First-principles data

Crystal & Symmetry & Case & Theory & Remark & Result & experiment \\
\hline
CaBaSrNSb & No. 47 & - & PET-OMat-S (machine-learned potential) & - & Debye temperature (elastic) 295.0 K & - \\
SnAg4Au4 & No. 139 & (110) facet, 18.9 Å film & GGA-PBEsol & - & calculated band gap 0.0 eV & - \\
barium nitride hydride & No. 164 & (11-20) facet, 7.7 Å film & r²SCAN & - & surface formation energy 0.5 J/m² & - \\
FeMn5Ge3 & No. 193 & neutral germanium vacancy (V_Ge), 36-atom cell & r²SCAN & - & electronic DOS in a window of about ±0.4 eV centered on the Fermi energy 0.589 states/eV per atom; spin polarization near the Fermi level -37.62 %; net magnetic moment of the simulation cell (spin only) 78.82 Bohr magnetons; maximum local spin moment 3.686 Bohr magnetons & - \\
Cu2Sc2Ba3O5S2 & No. 139 & neutral scandium-on-copper antisite (Sc_Cu), 28-atom cell & B1WC & doubtful: the moment doesn't fit the electron count, so bands are partly filled on this k-mesh & calculated largest Eg near the Fermi energy 2.390 eV; calculated HOMO-LUMO gap 0.000 eV; net magnetic moment of the simulation cell (spin only) 1 Bohr magnetons; maximum local spin moment 0.340 Bohr magnetons & undoped Cu2Sc2Ba3O5S2 (I4/mmm): band gap = 3.24 eV (powder, diffuse reflectance) \\
PtRh3 & No. 139 & - & GGA-PBEsol & doubtful: it relaxed to a cell whose proportions differ from the given one's by over 8% & electronic DOS in a window of about ±0.4 eV centered on the Fermi energy 1.478 states/eV per atom; polycrystalline shear modulus in the Voigt-Reuss-Hill approximation 157.1 GPa; E_VRH 400.3 GPa; second-order elastic constant C11 455.3 GPa; second-order elastic constant C12 214.2 GPa; second-order elastic constant C13 215.7 GPa & - \\
Fe2LaPN & No. 63 & (100) facet, 7.5 Å film & r²SCAN & - & surface formation energy 1.8 J/m² & - \\
rock-salt yttrium monophosphide & - & tellurium substitutional on phosphorus (Te_P), 1 in 16 & PET-OMat-S (machine-learned potential) & - & substitution energy E_sub 0.3 eV & - \\
VZnO3 & No. 2 & (001) facet, 19.9 Å film & MS1 & - & E_vac − E_CBM 4.1 eV & - \\
SnMgAt4 & No. 12 & - & rVV10 & without LO-TO splitting & maximum zone-center phonon frequency (no LO-TO splitting) 185 cm^-1 & - \\
Ru2WTa3 & No. 123 & neutral ruthenium-on-tantalum antisite (Ru_Ta) (14-fold site), 24-atom cell & GGA-PBEsol & - & electronic DOS in a window of about ±0.4 eV centered on the Fermi energy 0.772 states/eV per atom & - \\
SnGe4S2Te3 & No. 8 & neutral germanium vacancy (V_Ge) (site 1 of 4), 30-atom cell, from the pure elements & revTPSS & doubtful: it includes the strain energy of another functional's geometry & ΔEf 0.3 eV & - \\
Al7NiCo4Pt2 & No. 6 & - & BEEF-vdW & - & calculated band gap 0.0 eV & - \\
Au5Sn & R32 & Ni substituting for Sn, 1 in 4 & HSE & doubtful: a missing or small moment may come from starting with too little spin, or none & electronic DOS in a window of about ±0.4 eV centered on the Fermi energy 0.324 states/eV per atom & - \\
BiTaY2O8 & No. 119 & - & GGA-PBEsol & - & energy of mixing ΔE_mix (reference states: YBiO4 and YTaO4, both in space group I41/amd) 9.583 meV atom⁻¹ & - \\
CuRhTi & No. 107 & (110) facet, 4.4 Å film & GGA-PBEsol & - & electronic DOS in a window of about ±0.2 eV centered on the Fermi energy 0.974 states/eV per atom & - \\